At the HSE03 level, anatase-type zirconium dioxide shows a theoretical minimum vertical band gap of 5.606 eV. In experiments on ZrO2 (monoclinic, P21/c), the smallest direct gap is 5.3 eV (electron energy loss spectroscopy).
According to DFT (PBE), B2 MgAu (remark: doubtful; without LO-TO splitting) has a highest optical phonon frequency at Γ of 171 cm-1.
According to r2SCAN+rVV10, cubic double perovskite barium iron molybdate has a DOS near EF (about ±0.2 eV) of 0.192 states/eV per atom, a DOS spin polarization near EF of -100 % and a maximum atom-resolved spin moment of 3.883 μ_B. Experiment gives it an ordered moment of 4.1 μB (for Fe, give or take 0.1, at 10 K, by neutron diffraction, on a powder).
According to DFT-LDA, Nb2TiMoO8 (niobium titanium molybdenum oxide) (No. 8) (remark: not the ground state) has a magnetic moment per atom of 0.00 μB per atom.
At the GLLB-SC level, Be3Zn3S4Se2 (No. 8) (uniaxially strained by +1% along [001]) shows a harmonic mean of the directional hole effective masses of 0.458 m0.
At the PET-MAD-S 1.6 (machine-learned potential) level, α-gallium(III) oxide (No. 167) (-3% (0001) biaxial strain) shows a volume of 9.3 A^3/atom. As measured, unstrained Ga2O3 (C2/m) has a volume of 10.44 Å³/atom (273 K, diffraction).
According to TASK, WSeTe (No. 186) (uniaxially strained by -1% along [11-20]) has a theoretical Eg of 0.99 eV.
At the rev-vdW-DF2 level, Pb2SnO3 (lead tin oxide) (No. 11) shows a min. Pb–1NN distance of 2.332 Å and a largest Pb–ligand distance in the first coordination shell of 2.375 Å.
According to vdW-DF, AgTaO3 (R-3c) has an effective mass of electrons of 0.45 m0.
At the DFT (PBE) level, Nd2MnIr3Si4 (neodymium manganese iridium silicide) (No. 115) shows a volume of 17.1 A^3/atom.
According to WC, CaGa2P2 (calcium gallium phosphide) (No. 194) has a volume of 20.9 A^3/atom.
According to MACE-MPA-0 (machine-learned potential), ordered Ta0.25Nb0.75S2 (No. 10) (+0.75% (001) biaxial strain) (remark: doubtful: it relaxed to a cell whose proportions differ from the given one's by over 8%) has an elastic strain energy of 0.815 meV/atom and an average in-plane stress (tensile positive) of 0.838 GPa.
According to LDA+U, titanium dioxide (No. 137) (remark: doubtful) has a harmonic mean of the directional hole effective masses of 1.527 m0. Measurements on TiO2 (anatase, I41/amd) find a hole mass of 0.8 m_e (298 K).
At the r2SCAN meta-GGA level, CuAu-ordered Ga0.5Al0.5As (No. 115) shows a lowest ω_opt(Γ) (< 0 if imaginary) of 93.83 cm-1.
At the MACE-MPA-0 (machine-learned potential) level, Sr2AgGaO4 (strontium silver gallium oxide) (No. 123) shows a volume of 15.9 A^3/atom.
According to DFT (PBE), Ag3NbS4 (silver niobium sulfide) (No. 215) has a volume of 28.6 A^3/atom.
At the PET-OMat-S (machine-learned potential) level, Rb2TaCl6 (rubidium tantalum chloride) (No. 225) shows a volume of 30.4 A^3/atom.
According to MACE-MPA-0 (machine-learned potential), copper gallium oxide (No. 156) has a stiffness matrix element C44 of 8.69 GPa.
According to r2SCAN meta-GGA, CuFe2S4 (Fd-3m) (at 1.5 GPa) has a cell parameter a of 9.504 Å, a density ρ of 4.696 g/cm³, a mean nearest-neighbor separation of 2.240 Å and a ⟨d⟩ from the Fe site to its 6 NNs of 2.285 Å.
According to DFT (PBEsol), intermetallic Y4AgHg2Ga (No. 166) has a DOS near EF (about ±0.2 eV) of 0.987 states/eV per atom, a VRH shear modulus G of 29.41 GPa, a Young's modulus (Voigt–Reuss–Hill average) of 77.96 GPa, a stiffness matrix element C11 of 120.9 GPa, a stiffness matrix element C12 of 54.38 GPa and a stiffness matrix element C13 of 48.07 GPa.
At the SevenNet-l3i5 (machine-learned potential) level, intermetallic Mn2FeCo (No. 47) (+1.5% (001) biaxial strain) (remark: doubtful: it relaxed to a cell whose proportions differ from the given one's by over 8%) shows an elastic strain energy of 8.182 meV/atom and an average in-plane stress (tensile positive) of 7.614 GPa.
At the PET-MAD-S 1.6 (machine-learned potential) level, C15 NbCo2 (-0.75% (110) biaxial strain) shows an elastic strain energy of 1.743 meV/atom and an average in-plane stress (tensile positive) of -3.023 GPa.
According to DFT (PBEsol), tetragonal double perovskite Sr2GaSbO6 has a theoretical Eg of 1.56 eV. As measured, Sr2GaSbO6 (I4/m) has a band gap of 3.52 eV (powder, 295 K, diffuse reflectance).
According to r2SCAN meta-GGA, SrTi2ZrO6 (strontium titanium zirconium oxide) (No. 155) has a magnetic moment per atom of 0.20 μB per atom.
According to DFT (PBEsol), CdZn7S6Te2 (P3m1) (+1.5% biaxial strain in the (11-20) plane) has a cell parameter a of 3.986 Å, a unit-cell parameter c of 26.36 Å, a density ρ of 4.724 g/cm³, a mean nearest-neighbor separation of 2.381 Å, a min. Zn–1NN distance of 2.318 Å and a largest Zn–ligand distance in the first coordination shell of 2.650 Å.
According to MACE-MPA-0 (machine-learned potential), TaNbCN (P4/mmm) (-1.2% biaxial strain in the (001) plane) has a volume of 10.9 A^3/atom.
At the rSCAN level, 2H-SiC (P63mc) (-1.5% biaxial strain in the (0001) plane) (remark: without LO-TO splitting) shows a highest optical phonon frequency at Γ of 863 cm-1. Experiment gives unstrained SiC (3C (zinc blende), F-43m) a highest zone-centre phonon of 797.5 cm⁻¹ (292 K, FTIR reflectance).
According to PBEsol0, Y2ScAlO6 (yttrium scandium aluminum oxide) (No. 187) (pressurized to 6 GPa) has a theoretical minimum vertical band gap of 5.612 eV.
At the PBE+D3(BJ) level, ordered InTe0.5Se0.25S0.25 (No. 156) (P3m1 ordering, 25% unlike pairs) shows a volume of 31.4 A^3/atom.
According to r2SCAN meta-GGA, intermetallic ZnIn5 (No. 155) (-0.5% (0001) biaxial strain) has a volume of 24.6 A^3/atom.
At the HSE06@PBE level, ordered CdI1.5Cl0.5 (No. 166) shows a theoretical minimum vertical band gap of 2.719 eV.
At the DFT (PBE) level, intermetallic HfNi12Ga3 (No. 123) (+2% (001) biaxial strain) shows a magnetic moment per atom of 0.00 μB per atom.